compound & symmetry & lab value & theory & net magnetic moment [μB/atom] \\
\hline
cubic Co$_{4}$IrTi & F-43m, No. 216 & - & PBEsol & 1.0 \\
CuAu-type NiPt & - & Ni0.5Pt0.5 (alloy, Fm-3m): saturation moment per atom 0.22 μB (average moment per atom) & AM05 & 0.5 \\